w-boron nitride, (0001) in-plane biaxial strain of -1.5% by GLLB-SC -> computed lowest direct bandgap 10.83 eV; vs expt.: BN (hexagonal (layered), P63/mmc): smallest direct gap 6.42 eV (film, 300 K, photocurrent excitation spectroscopy)